First-principles data

ZnTe (space group P6$_{2}$22) by PET-OMAD-S (machine-learned potential) -> volume 25 Å³ per atom; vs measured: ZnTe (F-43m): volume = 28.08 Å³/atom (diffraction)
Mg7SeSTe5 (space group Cm) by r²SCAN -> volume 31 Å³ per atom
PbGe$_{2}$C (space group P$\bar{6}$m2) by PET-OMAD-S (machine-learned potential) -> volume 21 Å³ per atom
Sb$_{4}$SeTe$_{5}$ (space group C2/m) by DFT-LDA -> volume 30 Å³ per atom
Zn$_{3}$In$_{2}$S$_{6}$ (space group P3m1), biaxially strained by +3.6% in the (0001) plane by DFT-LDA -> volume 21 Å³ per atom; vs measured: unstrained Zn3In2S6 (P3m1): volume = 22.29 Å³/atom (diffraction)
SnGeSe$_{2}$ (space group P4mm) by r2SCAN+rVV10 -> volume 26 Å³ per atom
Li2ScTaSe4 (space group P2/m) by GGA-PBE -> volume 19 Å³ per atom
NbPO$_{5}$ (space group P4/nmm), relaxed from P4/nmm by MACE-MPA-0+D3(BJ) (machine-learned potential) -> volume 12 Å³ per atom; vs measured: NbPO5 (P4/n): volume = 11.97 Å³/atom (298 K, diffraction)
VTiSi$_{2}$ (space group Pmmm) by GGA-PBE -> volume 14 Å³ per atom
NbTaCSi (space group R3m) by SevenNet-l3i5 (machine-learned potential) -> volume 14 Å³ per atom
Mg$_{2}$Zn$_{2}$STe$_{3}$ (space group Pm), biaxially strained by +1.6% in the (001) plane by GGA-PBEsol -> volume 29 Å³ per atom
WMoSe$_{3}$Te (space group P3m1) by PBE+D3(BJ) -> volume 21 Å³ per atom
CaCd$_{2}$Sb$_{2}$ (space group P$\bar{3}$m1) by PET-OMat-S (machine-learned potential) -> volume 30 Å³ per atom; vs measured: volume = 28.44 Å³/atom (diffraction)
SrZn$_{2}$P$_{2}$ (space group P$\bar{3}$m1) by PBE+rVV10L -> volume 21 Å³ per atom
ZrTiGe$_{2}$Si$_{2}$ (space group C2), biaxially strained by +1% in the (001) plane by r²SCAN -> volume 16 Å³ per atom
WTaGe2Si2 (space group P4mm) by GGA-PBE -> volume 15 Å³ per atom
ScPb$_{2}$TaO$_{6}$ (space group Pmm2), -1% uniaxial strain parallel to [100] by r²SCAN -> volume 14 Å³ per atom
MnNiPI (space group P3m1) by GGA-PBE -> volume 18 Å³ per atom
Ni4TiSi3 (space group R3) by r²SCAN -> volume 12 Å³ per atom
vacancy-ordered double perovskite Cs$_{2}$PbCl$_{6}$, pressurized to 6 GPa by GGA-PBE -> volume 26 Å³ per atom; vs measured: Cs2PbCl6 (Fm-3m) at ambient pressure: volume = 31.57 Å³/atom (diffraction)
HCdOCl (space group P6$_{3}$mc), -1.2% uniaxial strain parallel to [11$\bar{2}$0] by GGA-PBE -> volume 16 Å³ per atom; vs measured: unstrained HCdOCl (P63mc): volume = 14.87 Å³/atom (diffraction)
B2 VRu (space group Pm-3m) by DFT-LDA -> volume 13 Å³ per atom; vs measured: volume = 13.37 Å³/atom (diffraction)
CoNiB$_{2}$ (space group Amm2) by GGA-PBEsol -> volume 8 Å³ per atom
SnSi$_{4}$C$_{2}$Ge$_{3}$ (space group Cm) by GFN1-xTB (tight binding) -> volume 18 Å³ per atom